PBE+D3 gives a N dopant on an O site (site 3 of 8) in ordered Sn₀.₅Si₀.₅O₂ (space group P2₁) (1/16 substitution) (remark: doubtful) a net spin magnetization integrated over the cell of 1 μB.
PBE predicts that neutral antisite Li on the Na sublattice in NaLiTa₂O₆ (space group R3) (40-atom cell, chemical potentials of the pure elements) has a defect formation energy of -0.2 eV.
HSE06@PBE predicts that a Cs dopant on a K site in antifluorite K₂PtCl₆ (1/8 substitution) has a calculated widest band gap in the vicinity of the Fermi level of 3.221 eV and a calculated energy separation between the highest filled and lowest empty states of 3.221 eV.
PBEsol gives the SrPtIn₂(001) surface (space group Cmcm) (3.9 Å thick film) an E_surf of 1.0 J/m2.
PBE predicts that the (001) surface of IrPt2 (space group Immm) (4.2 Å film) has a WF of 5.5 eV.
LAK predicts that Hf4ZrTiN6 (space group Cm) has an electronic density of states near the Fermi level (within about 0.4 eV) of 0.338 states/eV per atom.
As measured, GaP0.8As0.2 (alloy, F-43m) has a band gap of 2.06 eV (polycrystal, indirect, photovoltaic and luminescence). PBE gives Ga5P4As (space group Cm) a calculated band-gap energy of 1.3 eV.
LDA gives GaAlAsP (space group Pm) (remark: doubtful: it includes the strain energy of another functional's geometry) a mixing energy relative to GaAlAs₂ and GaAlP₂ in the Pmn21 structure of 6.817 meV per atom.
PBE+D3 predicts that the CdSnPSb(11-20) surface (space group R3m) (4.4 Å thick film) has an E_vac − E_CBM of 4.3 eV.
HSE06@PBE predicts that neutral antisite S on the Se sublattice in ordered InSe₀.₅S₀.₅ (space group P-3m1) ((0001)-oriented, in-plane biaxial strain of -1.5%, supercell size 32 atoms) has a calculated widest band gap in the vicinity of the Fermi level of 1.518 eV and a calculated energy separation between the highest filled and lowest empty states of 1.518 eV.
PBEsol gives the ordered In₀.₅Al₀.₅N(11-20) surface (space group P3m1) (6.6 Å thick film) an E_surf of 1.5 J/m2.
In experiments on Ca2N (R-3m), the work function is 3.5 eV (photoemission). LDA predicts that the Ca₂N(11-20) surface (space group R-3m) (8.9 Å thick film) has a WF of 2.3 eV.
PBE predicts that WTeMo2O12 (space group Cm) (remark: doubtful) has a hole effective mass (harmonic mean over directions) of 1.632 mₑ.
MACE-MPA-0 (machine-learned potential) gives Lu₂PBi (space group R-3m) a compression modulus of 71 GPa.
PBEsol gives the (010) surface of Ni2Ge (space group Pnma) (3.8 Å film) an average distance from each atom to its closest neighbor of 2.393 Å, a height difference between the highest and lowest nuclei in the film of 2.198 Å and a min. internuclear distance of 2.356 Å.
SevenNet-0 (machine-learned potential) predicts that the Ga₂AlSbAs₂(010) surface (space group Imm2) (8.3 Å thick film) has an E_surf of 0.5 J/m2.
PBE gives the PdF₄(100) surface (space group I4₁md) (6.6 Å thick film) an ionization potential (IP) of 8.7 eV.
r2SCAN gives a sheet of Ta2Mo2Se5S3 an electronic density of states near the Fermi level (within about 0.4 eV) of 0.431 states/eV per atom.
Measurements on YC2 (I4/mmm) find a volume of 13.95 Å³/atom (diffraction). r2SCAN predicts that tetragonal YC2 (space group I4/mmm) has a volume per atom of 14 Å^3/atom.
r2SCAN gives the NiAl(001) surface (space group Pmmn) (10.2 Å thick film) an electronic density of states near the Fermi level (within about 0.2 eV) of 0.550 states/eV per atom.
PBEsol predicts that Ga₆PN₂As₃ (space group P31m) has a calculated band-gap energy of 0.0 eV.
PBE predicts that an Ir dopant on a Rh site in LiRhF₆ (space group R-3) (1/4 substitution) has a cell length a of 5.215 Å, a c lattice constant of 13.62 Å, a mean dopant–neighbour distance over the 6 closest atoms of 1.907 Å and an atomic volume change ΔΩ/Ω0 of 0.871 %.
Experimentally, AlN (wurtzite, P63mc) has an electron affinity of 1.9 eV (298 K). LAK predicts that the zinc-blende AlN(110) surface (4.7 Å thick film) has an E_vac − E_CBM of 3.3 eV.
LDA gives an ultrathin sheet of alpha-TiNBr (space group Pmmn) (1 layer thick) an E_vac − E_CBM of 6.0 eV.
PBEsol gives a (0001) surface slab of Sb (roughly 7 Å in thickness, outermost Sb sites occupied by As) a WF of 5.1 eV.
PBE0 gives Hf2TiSiO8 (space group P2) a calculated band-gap energy of 5.1 eV.
HSE06@PBE predicts that the ordered Cd₀.₅Zn₀.₅Te(11-20) surface (space group P3m1) (9.0 Å thick film) has a calculated Eg (direct) of 2.437 eV.
PBEsol gives a neutral O interstitial in WO3 (space group Pm-3m) (32-atom cell) a net spin magnetization integrated over the cell of 2.038 μB and a largest atomic spin magnetic moment of 1.552 μB.
HSEsol gives the KYC₄(010) surface (space group C2/m) (9.7 Å thick film) a calculated Eg (direct) of 3.556 eV.
In the lab, CaF2 (Fm-3m) shows a volume of 13.58 Å³/atom (diffraction). PBEsol gives orthorhombic CaF₂ a volume per atom of 12 Å^3/atom.
r2SCAN gives YSc₃HfZrO₁₀ (space group Cm) an enthalpy of formation of -3.9 eV atom⁻¹.
Experiment gives ZrO2 (phase not stated) an electron affinity of 2.4 eV. PBEsol predicts that the monoclinic ZrO₂(001) surface (space group P2₁/c) (5.2 Å thick film) has an E_vac − E_CBM of 3.2 eV.